First-principles data

[DFT (r2SCAN)] ZrS (space group P4/nmm, tetragonal): zero point swelling = 0.49 % of volume, volume at 300 K = 18.24 Å³/atom, density at 300 K = 5.61 g/cm³, static bulk modulus = 119 GPa, bulk modulus at 0 K = 116 GPa, bulk modulus at 300 K = 113 GPa; vs experiment: volume = 19.88 Å³/atom (diffraction)
[DFT (r2SCAN)] NiAs-type PdTe: zero point swelling = 0.34 % of volume, volume at 300 K = 22.04 Å³/atom, density at 300 K = 8.82 g/cm³, static bulk modulus = 104 GPa, bulk modulus at 0 K = 103 GPa, bulk modulus at 300 K = 98 GPa; vs experiment: volume = 21.17 Å³/atom (diffraction), density = 9.18 g/cm³ (kotulskite, nickeline type)